Task: estimate the B3LYP result for the chromium boride Cr₃B₄ [Immm, no. 71].
Answer: formation enthalpy -0.17 eV atom⁻¹
Measurements on it find a formation enthalpy of -281.2 kJ/mol (orthorhombic, 298 K).

Task: estimate the rVV10 result for MgFe2O4 [Imma] (remark: in the model cell's axes, which needn't be the real crystal's).
Answer: stiffness matrix element C11 242 GPa, stiffness matrix element C12 98.5 GPa, stiffness matrix element C13 102 GPa, stiffness matrix element C33 211 GPa, stiffness matrix element C44 85.8 GPa and stiffness matrix element C66 50.7 GPa

Q: What does rev-vdW-DF2 give for the iron aluminum silicide Fe₃Al₂Si₄ [Cmcm, no. 63]?
A: The spin moment at the Fe site is 0.00 μB.

Task: estimate the B3LYP result for Bi₂I₄O₁₃ [P2₁2₁2₁, no. 19].
Answer: formation enthalpy -0.46 eV atom⁻¹

Task: estimate the PBE result for cerium dialuminide (CeAl₂) [Fd-3m, no. 227].
Answer: spin moment at the Ce site 0.74 μB
Measurements on it find an ordered moment of 0.63 μB (for Ce, site-averaged ordered moment).

Q: What does revPBE+D3 give for the thallium tantalum sulfide Tl₃TaS₄ [I-43m, no. 217] (remark: D3 may have made this false)?
A: The cell volume per atom is 28.0 Å³/atom.
Experimentally, it has a volume of 28.20 Å³/atom (diffraction).

Q: What does BEEF-vdW give for L12 FePt₃ [Pm-3m, no. 221] (remark: in its own antiferromagnetic order)?
A: The magnetization M is 0.00 μB/atom.
When Fe0.25Pt0.75 (alloy, Fm-3m) is measured, the saturation moment per atom is 0.94 μB (4.2 K, magnetization).

Task: estimate the revPBE+D3 result for rock-salt LaS [Fm-3m].
Answer: TO phonon wavenumber at the Brillouin zone centre 273 1/cm

Task: estimate the r2SCANh result for B₃Cd₄LuO₁₀ [Cm, no. 8].
Answer: cell volume per atom 11.7 Å³/atom
Experiment gives it a volume of 11.77 Å³/atom (293 K, diffraction).

Task: estimate the BLYP result for chromium germanium carbide MAX phase.
Answer: spin moment at the Cr site 0.92 μB

Q: What does r2SCAN give for the Mn-Ir-Sn compound MnIrSn [F-43m, no. 216]?
A: The formation enthalpy is -0.33 eV atom⁻¹.

Task: estimate the revPBE+D3 result for BiVO2(SeO3)2 [P21/c].
Answer: lattice parameter along the a axis 6.803 Å, lattice parameter b 7.194 Å, lattice parameter c 27.315 Å and interaxial angle β 89.76 deg

Task: estimate the SCAN result for matlockite-type barium fluorochloride.
Answer: longitudinal acoustic velocity (vL) 4.17 km s⁻¹, vT 2.20 km s⁻¹ and T_Debye 257 K

Task: estimate the r2SCAN0 result for calcite-type gallium borate.
Answer: computed Eg (direct) 7.82 eV

Task: estimate the r2SCANh result for sodium trihydrogen selenite (NaH₃Se₂O₆) [P2₁/c, no. 14] (single point on the r2SCAN geometry).
Answer: computed energy band gap 5.57 eV
Measurements on it find an optical gap of 4.9 eV (single crystal, 298 K, approximate value, optical absorption edge).

Q: What does SCAN give for iridium disulfide (IrS₂) [Pnma, no. 62]?
A: The cell volume per atom is 16.6 Å³/atom.
Experimentally, it has a volume of 16.54 Å³/atom (diffraction).

Q: What does r2SCAN+D4 give for dysprosium vanadate (DyVO₄) [I4₁/amd, no. 141]?
A: The aggregate shear modulus is 55.0 GPa, the Young's modulus (isotropic average) is 147 GPa, the aggregate Poisson's ratio is 0.335, the stiffness matrix element C11 is 272 GPa, the stiffness matrix element C12 is 52.2 GPa and the stiffness matrix element C13 is 91.9 GPa.
In the lab, DyVO4 (I41/amd) shows a C11 of 242 GPa (tetragonal I4_1/amd, 298 K, Brillouin scattering) and a C12 of 50 GPa (tetragonal I4_1/amd, 298 K, Brillouin scattering).

Task: estimate the PBE0 result for EuBiW2O9 [Pnma].
Answer: computed energy band gap 3.57 eV

Task: estimate the optB86b-vdW result for C15 TaV₂.
Answer: spin moment at the Ta site 0.00 μB and spin moment at the V site 0.00 μB

Q: What does PBE+D3 give for the lanthanum nickel oxide LaNiO₂ [P4/mmm, no. 123]?
A: The stiffness matrix element C33 is 247 GPa, the stiffness matrix element C44 is 45.4 GPa and the stiffness matrix element C66 is 79.0 GPa.

Q: What does r2SCANh give for wulfenite (PbMoO4) [I41/a]?
A: The cell volume per atom is 14.9 Å³/atom.
As measured, it has a volume of 14.88 Å³/atom (diffraction).

Task: estimate the HSEsol result for Tb₃Fe₅O₁₂ garnet.
Answer: cell volume per atom 11.6 Å³/atom
Experiment gives it a volume of 12.02 Å³/atom (diffraction).

Q: What does PBE give for Ir2S3 [Pbcn]?
A: The formation enthalpy is -0.37 eV atom⁻¹.
Experiment gives it a formation enthalpy of -234 kJ/mol.

Task: estimate the LAK result for KGaSnSe4 [I222].
Answer: lattice parameter along the a axis 6.546 Å, lattice parameter b 8.338 Å and lattice parameter c 8.300 Å

Q: What does vdW-DF2 give for palladium iodate (Pd(IO₃)₂) [Pbca, no. 61]?
A: The lattice parameter along the a axis is 5.987 Å, the lattice parameter b is 6.341 Å and the lattice parameter c is 15.561 Å.
Experimentally, it has a = 5.839, b = 6.037, c = 15.071 Å (293 K, diffraction, on the paper's own axes).

Q: What does optB86b-vdW give for beta-brass (CuZn) [Pm-3m]?
A: The cell volume per atom is 12.7 Å³/atom.
When it is measured, the volume is 12.77 Å³/atom (diffraction).

Q: What does r2SCAN+rVV10 give for D022 niobium trialuminide [I4/mmm, no. 139]?
A: The formation enthalpy is -0.48 eV atom⁻¹.

Task: estimate the optB86b-vdW result for pyrite-type platinum diantimonide [Pa-3, no. 205].
Answer: longitudinal acoustic velocity (vL) 4.23 km s⁻¹, vT 2.35 km s⁻¹ and T_Debye 272 K
In the lab, it shows a Debye temperature of 330 K (pyrite, single crystal, 0 K, calorimetric, approximate).

Task: estimate the revTPSS result for L12 AlZr₃.
Answer: cell volume per atom 20.6 Å³/atom
As measured, it has a volume of 21.18 Å³/atom (diffraction).

Task: estimate the r2SCAN+rVV10 result for RbPb2Cl5 [P21/c].
Answer: cohesive energy E_coh 3.40 eV atom⁻¹

Task: estimate the LDA result for O3-LiO₂V.
Answer: spin moment at the V site 0.00 μB

Task: estimate the optB86b-vdW result for Ag₅S₄Sb [Cmc2₁, no. 36].
Answer: cell volume per atom 20.6 Å³/atom
Experimentally, it has a volume of 20.80 Å³/atom (diffraction).